Computed values

Formula  Space group  System  Functional  Remark  Result  measured
MoSTe  -  atomically thin sheet, uniaxial strain of -2% parallel to the shortest primitive vector  PBEsol  doubtful  conduction band minimum below the vacuum level 4.79 eV  -
Sn3N4  P31c  -  PBE  -  calculated Eg 0.36 eV  Sn3N4 (Fd-3m): band gap 1.6 eV (powder, soft X-ray absorption and emission spectroscopy)